{"compound": "tetragonal FeNi3Al4", "space_group": "#123", "system": "-2.4% (100) biaxial strain", "method": "EAM (force field)", "remark": "doubtful: this method may have relaxed the cell to another structure than the given one", "E(ε) − E(0) [meV/atom]": -6.253, "average of the two in-plane principal stresses (tension taken as positive) [GPa]": 4.630}
{"compound": "tetragonal ordered ZnSe0.5Te0.5", "space_group": "#115", "system": "uniaxial strain ε = +0.5% along [001]", "method": "PBEsol on HSE06 bands with spin–orbit coupling", "direction-averaged μe at 300 K [cm² V⁻¹ s⁻¹]": 805.3, "electron mobility along the stress direction at 300 K [cm² V⁻¹ s⁻¹]": 855.0, "μn (⊥ stress, avg., 300 K) [cm² V⁻¹ s⁻¹]": 780.5, "isotropically averaged hole mobility (T = 300 K) [cm² V⁻¹ s⁻¹]": 144.5, "hole mobility along the stress direction at 300 K [cm² V⁻¹ s⁻¹]": 97.59, "mean hole mobility transverse to the applied stress at 300 K [cm² V⁻¹ s⁻¹]": 167.9}
{"compound": "triclinic HfTeSe2S2", "space_group": "#2", "method": "HSE06+D3(BJ)", "largest normal-mode wavenumber at the simulation cell's Brillouin-zone center [cm^-1]": 310.4, "ΔE_mix vs. C2/m HfTeSe4 and C2/m HfTeS4 [meV/atom]": 4.234}
{"compound": "Ga3PNSb", "space_group": "Cm", "method": "SevenNet-0 (machine-learned potential)", "E_form [eV per atom]": -0.06}
{"compound": "triclinic KYIn2I3Cl3", "space_group": "#1", "method": "r²SCAN", "remark": "doubtful: two programs disagree under PBEsol", "electron effective mass [m_0]": 0.77}
{"compound": "In2GeSTe2", "space_group": "P3m1", "method": "PBEsol", "elastic tensor component C33 [GPa]": 56.13, "elastic tensor component C44 [GPa]": 16.36, "ν_VRH": 0.356, "polycrystalline longitudinal sound velocity [km/s]": 3.332, "polycrystalline transverse sound velocity [km/s]": 1.575, "Debye temperature (elastic) [K]": 179.0}
{"compound": "tetragonal CdGa2O4 (cadmium gallate)", "space_group": "#111", "method": "B3LYP", "remark": "without LO-TO splitting", "highest Γ-point phonon frequency [cm^-1]": 675}
{"compound": "rhombohedral AsGa3N4", "space_group": "#160", "method": "HSE06", "remark": "doubtful", "calculated VBM–CBM gap [eV]": 0.29}
{"compound": "Ta2VCo2Ru", "space_group": "C2/m", "method": "PBEsol", "remark": "without LO-TO splitting", "highest Γ-point phonon frequency [cm^-1]": 343}
{"compound": "Li2SnO3", "space_group": "Cmmm", "method": "optB86b-vdW", "E_form [eV per atom]": -2.06}
{"compound": "rhombohedral AuSnAs", "space_group": "#160", "method": "PET-OMat-S (machine-learned potential)", "lowest zone-centre optic mode frequency (negative when imaginary) [cm^-1]": 58.33}
{"compound": "C14 ZrAl2", "space_group": "P63/mmc", "method": "PBEsol", "remark": "doubtful", "phonon resistivity ρph perpendicular to c at T = 300 K [μΩ cm]": 41.48, "phonon-limited resistivity along the c axis at 300 K [μΩ cm]": 34.17, "e-ph coupling constant": 0.163, "electron MFP at 300 K [nm]": 10.49}
{"compound": "tetragonal ordered Pd2Ge0.5Si0.5", "space_group": "#123", "method": "PET-OMat-S (machine-learned potential)", "lowest zone-centre optic mode frequency (negative when imaginary) [cm^-1]": 102.4}
{"compound": "monoclinic ordered W0.75Mo0.25N", "space_group": "#6", "method": "PBEsol", "remark": "without LO-TO splitting", "highest Γ-point phonon frequency [cm^-1]": 737}
{"compound": "cubic perovskite yttrium orthoaluminate", "method": "r²SCAN", "electron effective mass [m_0]": 0.47}
{"compound": "tetragonal KCuO", "space_group": "#139", "system": "-3% (001) biaxial strain", "method": "r²SCAN", "lowest zone-centre optic mode frequency (negative when imaginary) [cm^-1]": 53.32}
{"compound": "tetragonal SrNbNO2", "space_group": "#99", "method": "HSE06", "calculated VBM–CBM gap [eV]": 3.25, "lab value": "SrNbNO2 (perovskite, I4/mcm): band gap = 1.8 eV (powder, UV-vis diffuse reflectance spectroscopy)"}
{"compound": "InP (indium(III) phosphide)", "system": "+3.6% [110]/[001] shear strain", "method": "HSE06", "calculated VBM–CBM gap [eV]": 1.26, "lab value": "unstrained InP (cubic (-43m), F-43m): band gap = 1.35 eV"}
{"compound": "ilmenite-type zinc metatitanate", "space_group": "#148", "system": "uniaxial strain ε = +1.5% along [0001]", "method": "PBEsol", "lowest zone-centre optic mode frequency (negative when imaginary) [cm^-1]": 131.0, "one-third of the trace of the high-frequency dielectric tensor": 5.874, "polarization-averaged long-wavelength refractive index": 2.424, "optical birefringence (extraordinary minus ordinary)": -0.220}
{"compound": "HgSe", "space_group": "Pnma", "system": "-2.25% biaxial strain in the (100) plane, other dimensions held", "method": "r2SCAN+D3(BJ)", "nearest-neighbor distance averaged over all atoms [Å]": 2.551, "minimum first-shell distance around Se [Å]": 2.551, "longest Se–neighbour distance in the first coordination sphere [Å]": 2.622}
{"compound": "SrCaMgAsP", "space_group": "Cmc21", "method": "DD-RSH-CAM", "calculated smallest direct gap [eV]": 2.087}
{"compound": "NiCu2", "space_group": "I4/mmm", "system": "-2.4% uniaxial strain along [110]", "method": "AM05", "V/N [Å3/atom]": 10.9}
{"compound": "cubic MgNbCu4", "space_group": "#216", "method": "HSE06", "E_form [eV per atom]": 0.15}
{"compound": "Cs3KRb2Au3F3", "space_group": "Cm", "method": "MS-B86bl", "remark": "doubtful", "mh* (harmonic average over directions) [m_0]": 1.213}